Computed values

hexagonal RbNbTe2 (space group P6_3/mmc), elements: metals; r²SCAN+rVV10; lowest antisite pair formation energy 3.86 eV
orthorhombic arsenic(V) sulfide (As2S5) (space group Fdd2); r²SCAN+rVV10; enthalpy of formation -0.06 eV per atom [measured: As2S5 (phase not stated): formation enthalpy = -35 kcal/mol (298 K)]
trigonal In8Te(01-13) surface (space group P-3m1); r²SCAN+rVV10; E_surf 0.45 J/m²
cubic TlCu4Au3O12 (space group Im-3); DFT-r2SCAN; maximum atomic magnetic moment μ_max 0.79 μ_B; net magnetization 0.00 T; E(lowest non-FM order) − E(FM) -141 meV per magnetic atom
rhombohedral WNi8Sb (space group R-3m); DFT-r2SCAN; mass per unit volume 10.91 g/cm^3; decomposition energy (negative if stable) 103 meV atom⁻¹; E_coh 4.75 eV per atom; total DOS at the Fermi energy 0.64 per eV per atom
hexagonal Ba5Ru2O9I2 (space group P6_3mc); r²SCAN+rVV10; mass per unit volume 5.48 g/cm^3; decomposition energy (negative if stable) 30 meV atom⁻¹; E_coh 5.24 eV per atom
monoclinic Ba2YAlO5 (space group P2_1/m), site: Ba; an estimate of Ce³⁺'s light (r²SCAN+U ΔSCF and a learned potential's force constants); estimated Stokes shift of the Ce³⁺ emission 0.80 eV; estimated PL linewidth of each Ce(III) doublet component at T = 300 K 355 meV
monoclinic FeAlO3 (space group C2/m); r²SCAN+U; shear elastic modulus 87 GPa; elastic modulus 224 GPa
triclinic Cs4Fe5Ge4Si3O24 (space group P-1); r²SCAN+U; mass per unit volume 3.76 g/cm^3; decomposition energy (negative if stable) 31 meV atom⁻¹
monoclinic NaYMgMoO6(010) surface (space group Pc); DFT-r2SCAN; valence band maximum below the vacuum level 6.79 eV
monoclinic In32GaBi31O (space group Pm); r²SCAN+rVV10; enthalpy of formation -0.05 eV per atom
trigonal TiRu2OsAl2 (space group P-3m1); SCAN; net spin moment 0.00 μB per atom
tetragonal Pt5Cd3 (space group P4/mmm), B at an interstitial site (B_{i}); DFT-r2SCAN; B binding energy (one added atom) 1.82 eV; lattice volume expansion due to a single boron interstitial 9.1 Å3; ΔM_tot of the cell on adding one B atom 0.00 μ_B
orthorhombic TiAl2Si (space group Pmma); DFT-r2SCAN; mass per unit volume 3.55 g/cm^3; decomposition energy (negative if stable) 138 meV atom⁻¹; E_coh 4.43 eV per atom; total DOS at the Fermi energy 0.48 per eV per atom
monoclinic Rh5IrSe8(100) surface (space group P2); DFT-r2SCAN; E_surf 0.61 J/m²
monoclinic AgVMoO5(TeO3) (space group P2_1/c); DFT-HSE06; theoretical bandgap energy 3.90 eV
hexagonal SrNi (space group P6_3/mmc); r²SCAN+rVV10 (remark: the magnetic order is undecided); maximum atomic magnetic moment μ_max 0.23 μ_B; net magnetization 0.00 T; magnitude of the spin polarization at the Fermi level 0.00 %; E(lowest non-FM order) − E(FM) -2 meV per magnetic atom
monoclinic Li2ZnGaAlS5 (space group C2); r²SCAN+rVV10; shear elastic modulus 26 GPa; elastic modulus 68 GPa
rhombohedral Ti2Te3 (space group R-3); r²SCAN+rVV10; mass per unit volume 6.32 g/cm^3; decomposition energy (negative if stable) 4 meV atom⁻¹; E_coh 4.33 eV per atom; total DOS at the Fermi energy 0.49 per eV per atom
orthorhombic Fe14CoAl (space group Cmmm); DFT-r2SCAN; bulk modulus 173 GPa
monoclinic Zn21NiIn2Te24 (space group Pm); DFT-r2SCAN; net spin moment 0.00 μB per atom
AgCoSbTe3 (space group P21); r²SCAN+rVV10; mass per unit volume 7.87 g/cm^3; decomposition energy (negative if stable) 82 meV atom⁻¹; E_coh 3.15 eV per atom; total DOS at the Fermi energy 0.50 per eV per atom
orthorhombic Cu2CdSnTe2Se2 (space group Fmm2); DFT-HSE06; theoretical E_g^dir 0.49 eV; theoretical band gap including spin-orbit coupling 0.37 eV
cubic potassium iodide (KI) (space group Pm-3m); r²SCAN+rVV10; volume 38.1 Å³/atom [measured: KI (Fm-3m): volume = 43.78 Å³/atom (diffraction)]